Within DFT (PBEsol), TiCo$_2$Al [P4/mmm] is found to have an average volume per atom of 12.0 Å^3/atom.

Within SevenNet-l3i5 (machine-learned potential), Pd$_3$Cu$_3$Sn$_2$ [Pmm2] is found to have a softest optical mode frequency at q = 0 (negative if unstable) of 56.44 cm⁻¹.

Within DFT (PBE), rutile-type ZrO$_2$ [P4$_2$/mnm] (-1.2% biaxial strain in the (100) plane) is found to have a softest optical mode frequency at q = 0 (negative if unstable) of 119.7 cm⁻¹, an ε$_∞$ (isotropic average) of 5.070 and a polarization-averaged long-wavelength refractive index of 2.252. When unstrained ZrO2 (phase not stated) is measured, the electronic permittivity is 4.8 (refractive index squared) and the refractive index is 2.2 (mean index).

BaIn$_2$SbP [P6$_3$mc] was studied in MACE-MPA-0 (machine-learned potential) (remark: without LO-TO splitting), where its highest optical phonon frequency at Γ equals 197 cm⁻¹.

In$_5$Sn [R32] (+2% biaxial strain in the (0001) plane, other dimensions held) was studied in DFT (PBEsol), where its mean nearest-neighbor separation equals 3.297 angstrom, its shortest In–X distance (X in the first shell) equals 3.293 angstrom and its longest In–neighbour distance in the first coordination sphere equals 3.424 angstrom.

Within DFT (PBEsol), ordered Sc$_{0.5}$In$_{0.5}$N [P4/mmm] is found to have an isotropic shear modulus μ (Hill approximation) of 119.3 GPa, a polycrystalline Young's modulus (Hill) of 296.6 GPa, a C$_{11}$ of 377.5 GPa, a C$_{12}$ of 81.99 GPa and a C$_{13}$ of 126.3 GPa.

Y2TaNbO8 [C222] (at 1.5 GPa) was studied in CHGNet 0.3.0 (machine-learned potential), where its average volume per atom equals 15.1 Å^3/atom.

Within DFT (PBEsol), BaSrCuO3 [Imm2] (-2.25% biaxial strain in the (001) plane) is found to have a longest O–neighbour distance in the first coordination sphere of 1.975 angstrom and a lattice strain perpendicular to the (001) planes of 1.639 %.

Within PBE0@PBE, a 2D slab of ordered InTe$_{0.5}$Se$_{0.5}$ is found to have a calculated bandgap energy of 2.44 eV.

Ga$_6$SeS$_5$ [Cm] was studied in SevenNet-l3i5+D3(BJ) (machine-learned potential), where its average volume per atom equals 22.1 Å^3/atom.

Within PET-MAD-S 1.6 (machine-learned potential), ordered TiSi$_{0.5}$Ge$_{0.5}$ [C2/m] (+1% biaxial strain in the (001) plane) is found to have an average volume per atom of 15.3 Å^3/atom.

face-centered cubic Ir was studied in DFT (PBE), where its average volume per atom equals 14.4 Å^3/atom. In the lab, it shows a volume of 14.15 Å³/atom (diffraction).

RbCl [Pm$\bar{3}$m] (+0.5% biaxial strain in the (110) plane) was studied in GLLB-SC, where its conduction-band effective mass equals 0.41 m_e. In experiments on unstrained RbCl (Fm-3m), the electron mass is 1 m_e (polaron mass, low magnetic field, approximate, cyclotron resonance).

Within SCAN, AgInCuSn [Pm] is found to have a calculated bandgap energy of 0.00 eV.

Within GFN1-xTB (tight binding), Si3Ge5 [Pmm2] is found to have an average volume per atom of 23.4 Å^3/atom.

Within PBE0@PBE, Mg2CdZn3Se6 [P3m1] (-1% biaxial strain in the (11-20) plane) is found to have a calculated bandgap energy of 2.81 eV.